{"formula": "Cd5Be3Se6Te2", "sg": "R3m, no. 160", "xc": "PET-MAD-S 1.6 (machine-learned potential)", "single-crystal elastic constant C44 [GPa]": 16.34, "Poisson's ratio (Voigt–Reuss–Hill average)": 0.340, "vL (polycrystal) [km/s]": 3.707, "speed of sound (shear waves, polycrystal) [km/s]": 1.828, "Debye characteristic temperature from elastic data [K]": 206.8}
{"formula": "BiTaSe4", "sg": "C2/m", "xc": "BEEF-vdW", "N(E) within ~0.2 eV of EF [states/eV per atom]": 0.188}
{"formula": "MgCd3TeSe3", "sg": "Cm, no. 8", "xc": "PET-OMAD-S (machine-learned potential)", "V/N [Å3/atom]": 29.2}
{"formula": "Ni3Cu5", "sg": "P4mm, no. 99", "xc": "vdW-DF-cx", "remark": "doubtful: it includes the strain energy of another functional's geometry", "E_form [eV atom⁻¹]": 0.03}
{"formula": "luzonite Cu3AsS4", "case": "pressurized to 6 GPa", "xc": "HSE", "calculated electronic band gap [eV]": 0.93, "experiment": "Cu3AsS4 (I-42m) at ambient pressure: band gap 1.2 eV"}
{"formula": "HfTiW2C3", "sg": "Cm, no. 8", "case": "in the unit cell of TiNbW2C3", "xc": "r²SCAN", "N(E) within ~0.2 eV of EF [states/eV per atom]": 0.326}
{"formula": "RbIrSbO6", "sg": "P312", "case": "+3.6% shear strain between [11-20] and [0001]", "xc": "N12", "net magnetization [μB per atom]": 0.30}
{"formula": "LaGaO3", "sg": "Pm-3m", "xc": "rev-vdW-DF2", "E_form [eV atom⁻¹]": -2.87}
{"formula": "Ni3Ag2Cu2", "sg": "C2/m, no. 12", "xc": "LDA", "N(E) within ~0.2 eV of EF [states/eV per atom]": 0.880, "spin polarization ratio near the Fermi energy [%]": -46.25, "maximum local spin moment [Bohr magnetons]": 0.373}
{"formula": "ordered SrSe0.25Te0.75", "sg": "Cmmm, no. 65", "case": "+1.2% strain applied along the [100] axis", "xc": "GGA-PBEsol", "V/N [Å3/atom]": 34.7}
{"formula": "ordered Hf0.5Zr0.5O2", "sg": "P-4m2, no. 115", "case": "+2.4% biaxial strain in (001), no Poisson relaxation", "xc": "rev-vdW-DF2", "E_strain [meV per atom]": 22.73, "direction-averaged in-plane stress σip (positive for tension) [GPa]": 12.90}
{"formula": "MoTi5ZrN7", "sg": "R3m", "xc": "r²SCAN-L", "N(E) within ~0.4 eV of EF [states/eV per atom]": 0.446}
{"formula": "MgSc2ZrO", "sg": "P4/mmm, no. 123", "xc": "mBEEF", "V/N [Å3/atom]": 18.1}
{"formula": "Cu4Cd2SnSiS2Se6", "sg": "Cm, no. 8", "case": "+1% strain applied along the [001] axis", "xc": "HSE", "cell parameter a [Å]": 11.03, "b lattice parameter [Å]": 8.140, "lattice parameter c [Å]": 8.184, "calculated density [g/cm^3]": 5.260, "nearest-neighbor distance averaged over all atoms [Å]": 2.361, "shortest Sn nearest-neighbour distance [Å]": 2.422}
{"formula": "D03 Fe3Ge", "case": "+2% (110) biaxial strain", "xc": "MACE-MPA-0 (machine-learned potential)", "V/N [Å3/atom]": 12.3, "experiment": "unstrained Fe3Ge (P63/mmc): volume 12.21 Å³/atom (diffraction)"}
{"formula": "Ca4Zn2As2BiSb", "sg": "Cm, no. 8", "xc": "PET-OMAD-S+D3(BJ) (machine-learned potential)", "lowest optical phonon frequency at Γ (imaginary shown as negative) [cm^-1]": 50.41}
{"formula": "ordered Mg0.5Zn0.5O", "sg": "I-42d, no. 122", "case": "+1.5% (001) biaxial strain", "xc": "GW (G₀W₀@PBE)", "calculated electronic band gap [eV]": 3.72, "experiment": "Mg0.5Zn0.5O (alloy, P63mc): band gap 4.5 eV (film)"}
{"formula": "TiNbSb", "sg": "I4mm, no. 107", "xc": "vdW-DF-cx", "lowest optical phonon frequency at Γ (imaginary shown as negative) [cm^-1]": 173.7}
{"formula": "Ag3InGa2Se6", "sg": "C2/m, no. 12", "xc": "PET-OMAD-S (machine-learned potential)", "E_form [eV atom⁻¹]": -0.30}
{"formula": "Sr2NiO2Br2", "sg": "I4/mmm", "case": "spins alternating (101) planes", "xc": "r²SCAN+D3(BJ)", "calculated electronic band gap [eV]": 0.00}
{"formula": "ZnInGaSe3Te", "sg": "P1, no. 1", "case": "ordering with P1 symmetry, 67% of pairs unlike", "xc": "GGA-PBEsol", "V/N [Å3/atom]": 26.8}
{"formula": "Y2Pt", "sg": "Pnma, no. 62", "xc": "GGA-PBEsol", "calculated electronic band gap [eV]": 0.00}
{"formula": "HfRuRhIn", "sg": "P-43m, no. 215", "case": "+1.5% (111) biaxial strain", "xc": "PET-OMAD-S (machine-learned potential)", "V/N [Å3/atom]": 16.6}
{"formula": "PtAg2CuAl4", "sg": "P3m1, no. 156", "xc": "r²SCAN", "E_form [eV atom⁻¹]": -0.33}
{"formula": "C7H4NiO2S7", "sg": "C2/c, no. 15", "case": "pressurized to 2 GPa", "xc": "HSE06+D3(BJ)", "V/N [Å3/atom]": 13.2, "experiment": "C7H4NiO2S7 (C2/c) at ambient pressure: volume 15.38 Å³/atom (diffraction)"}
{"formula": "BaSrIrMg", "sg": "R3m, no. 160", "xc": "r²SCAN", "V/N [Å3/atom]": 37.5}
{"formula": "ordered TiSi0.5Ge0.5", "sg": "Pmc2_1, no. 26", "xc": "vdW-DF3-opt2", "N(E) within ~0.2 eV of EF [states/eV per atom]": 0.288}
{"formula": "GaBN2", "sg": "P-6m2, no. 187", "xc": "HSE12s", "calculated direct band gap [eV]": 3.241}
{"formula": "WMo6", "sg": "I4/mmm, no. 139", "xc": "EAM (force field)", "V/N [Å3/atom]": 15.7}
{"formula": "C16H8O3", "sg": "P212121", "xc": "r²SCAN+rVV10", "remark": "doubtful", "orientationally averaged effective hole mass (harmonic average) [m0]": 5.424}
{"formula": "CsBiSSe", "sg": "R3m, no. 160", "case": "-1.6% (0001) biaxial strain", "xc": "LDA", "calculated electronic band gap [eV]": 1.24}
{"formula": "InNbO4", "sg": "P2/c", "case": "+1.5% uniaxial strain along [010]", "xc": "r²SCAN", "V/N [Å3/atom]": 12.2, "experiment": "unstrained InNbO4 (P2/c): volume 11.96 Å³/atom (diffraction)"}